DFT results

Calculations on SrBeVN3 (Cc) with a learned potential, on a structure that the potential relaxed and DFT didn't yield a volume after relaxation with a machine-learning interatomic potential instead of DFT of 11.87 Å³ per atom, a formation energy from a machine-learning potential on its own relaxed structure without DFT relaxation of -1.021 eV per atom and a machine-learned force field energy above the hull of competing phases (MLFF-optimised geometry, not optimised by DFT) of 111 meV/atom. Calculations on NaO (Pnma) with a learned potential, on a structure that the potential relaxed and DFT didn't yield a volume after relaxation with a machine-learning interatomic potential instead of DFT of 12.16 Å³ per atom, a formation energy from a machine-learning potential on its own relaxed structure without DFT relaxation of -1.284 eV per atom and a machine-learned force field energy above the hull of competing phases (MLFF-optimised geometry, not optimised by DFT) of -139 meV/atom. Experiment gives Na2O2 (P-62m) a formation enthalpy of -504.6 kJ/mol (298 K). Experiment gives NaO (P-62m) a volume of 12.48 Å³/atom (diffraction). Calculations on LiNiN (P2_1/c) with a learned potential, on a structure that the potential relaxed and DFT didn't yield a volume after relaxation with a machine-learning interatomic potential instead of DFT of 9.44 Å³ per atom, a formation energy from a machine-learning potential on its own relaxed structure without DFT relaxation of -0.201 eV per atom and a machine-learned force field energy above the hull of competing phases (MLFF-optimised geometry, not optimised by DFT) of 69 meV/atom. Calculations on Sc2FeSi2 (Cmmm) with a learned potential, on a structure that the potential relaxed and DFT didn't yield a volume after relaxation with a machine-learning interatomic potential instead of DFT of 16.67 Å³ per atom, a formation energy from a machine-learning potential on its own relaxed structure without DFT relaxation of -0.460 eV per atom and a machine-learned force field energy above the hull of competing phases (MLFF-optimised geometry, not optimised by DFT) of 274 meV/atom. With a learned potential, on a structure that the potential relaxed and DFT didn't, we obtain for SrMg3SiN4 (Cm) a volume after relaxation with a machine-learning interatomic potential instead of DFT of 12.47 Å³ per atom, a formation energy from a machine-learning potential on its own relaxed structure without DFT relaxation of -1.047 eV per atom and a machine-learned force field energy above the hull of competing phases (MLFF-optimised geometry, not optimised by DFT) of 106 meV/atom. Experiment gives SrMg3SiN4 (I41/a) a volume of 12.40 Å³/atom (293 K, diffraction). With a learned potential, on a structure that the potential relaxed and DFT didn't, we obtain for SbTeCl (P3m1) a volume after relaxation with a machine-learning interatomic potential instead of DFT of 30.05 Å³ per atom, a formation energy from a machine-learning potential on its own relaxed structure without DFT relaxation of -0.499 eV per atom and a machine-learned force field energy above the hull of competing phases (MLFF-optimised geometry, not optimised by DFT) of 23 meV/atom. With a learned potential, on a structure that the potential relaxed and DFT didn't, we obtain for VN (P6_3/mmc) a volume after relaxation with a machine-learning interatomic potential instead of DFT of 8.60 Å³ per atom, a formation energy from a machine-learning potential on its own relaxed structure without DFT relaxation of -1.039 eV per atom and a machine-learned force field energy above the hull of competing phases (MLFF-optimised geometry, not optimised by DFT) of 157 meV/atom. In the lab, VN (Fm-3m) shows a volume of 8.82 Å³/atom (293 K, diffraction). In the lab, VN (cubic, Fm-3m) shows a formation enthalpy of -217.1 kJ/mol (298 K). Calculations on Be5Nb2SiN8 (Pm) with a learned potential, on a structure that the potential relaxed and DFT didn't yield a volume after relaxation with a machine-learning interatomic potential instead of DFT of 9.17 Å³ per atom, a formation energy from a machine-learning potential on its own relaxed structure without DFT relaxation of -1.052 eV per atom and a machine-learned force field energy above the hull of competing phases (MLFF-optimised geometry, not optimised by DFT) of 138 meV/atom.